Computed values

With SOGGA11, we obtain for tetragonal AlAs2Ga2N in I-4m2 (at a pressure of 5 GPa) (remark: doubtful: the gap is so narrow that the bands may be crossed or inverted) a calculated energy gap of 0.12 eV.
Calculations on stannite Cu2GeHgTe4 with MN15 yield a calculated energy gap of 1.63 eV.
With r²SCAN, we obtain for D019 Fe3Sn ((0001) biaxial strain, ε = +2.4%) a calculated energy gap of 0.00 eV.
With TASK, we obtain for tetragonal yttrium aluminum vanadium oxide (YAlV2O8) in I-4 a calculated energy gap of 2.81 eV.
Calculations on chalcopyrite BCuS2 (+3% uniaxial deformation along [001]) with DD-RSH-CAM yield a calculated energy gap of 3.31 eV. Experimentally, BCuS2 (I-42d) has an optical gap of 3.61 eV (at an unstated temperature, by diffuse reflectance, on a powder).
Calculations on hexagonal molybdenum tungsten nitride (Mo2W3N5) in P-6m2 with MS-PBEl yield a calculated energy gap of 0.00 eV.
With DFT-LDA, we obtain for CdPbF6 in R-3 (on the lattice of CdRhF6) a calculated energy gap of 1.88 eV.
With DD-PBE0, we obtain for KSe in Immm a calculated energy gap of 3.04 eV.
With GW (G₀W₀@PBE), we obtain for CsHO in Cmc21 (+1.5% biaxial strain in the (001) plane) a calculated energy gap of 5.86 eV.
With B3LYP, we obtain for hexagonal CMgN2 in P6_3/mmc (uniaxial strain ∥ [1-100]: -3.6%, transverse dimensions constant) a calculated energy gap of 5.21 eV.
Calculations on K2SnSTe2 in P3m1 with HSE yield a calculated energy gap of 0.00 eV.
Calculations on tetragonal BaAl intermetallic in I4/mmm with rMGGAC yield a calculated energy gap of 0.00 eV.
Calculations on orthorhombic Al3AsSb2 in Imm2 (at a pressure of 3 GPa) with PBE0 yield a calculated energy gap of 2.30 eV.
Calculations on FeRhCoSi in F-43m (+1% uniaxial strain along [001]) with rev-vdW-DF2 yield a calculated energy gap of 0.00 eV.
Calculations on InO in I4/mmm with M06-HF yield a calculated energy gap of 7.73 eV.
With HSE06+D3, we obtain for AgC2N3 in Cmcm a calculated energy gap of 4.33 eV.
Calculations on NaHg2GaTe4 in I-42m with revM06 yield a calculated energy gap of 2.13 eV.
Calculations on Nb3Mo5 in Im-3m with mBEEF yield a calculated energy gap of 0.00 eV.
With r²SCAN, we obtain for trigonal CdS3TeZn3 in P3m1 (uniaxial strain ∥ [1-100]: +1.5%, transverse dimensions constant) a calculated energy gap of 0.64 eV.
With HISS, we obtain for cubic TiAl3 intermetallic in Pm-3m (at a pressure of 12 GPa) a calculated energy gap of 0.00 eV. Experiment gives TiAl3 (phase not stated) at ambient pressure a band gap of 0 eV (metallic, no gap).
Calculations on orthorhombic WTaAl2 intermetallic in Cmmm with BEEF-vdW yield a calculated energy gap of 0.00 eV.
Calculations on orthorhombic Cu2Ag intermetallic in Cmcm with DFT-LDA yield a calculated energy gap of 0.00 eV.
Calculations on rhombohedral CaGeIn4Se8 in R3m (in the CaGeIn4S8 lattice) with r²SCAN (remark: doubtful: a control may not isolate what it is meant to, or may not be quite as described) yield a calculated energy gap of 0.00 eV.
With QSGW, we obtain for tetragonal lithium gallium selenide (LiGaSe2) in P-4m2 a calculated energy gap of 3.41 eV. Measurements on LiGaSe2 (Pna21) find a band gap of 3.34 eV (single crystal, 298 K).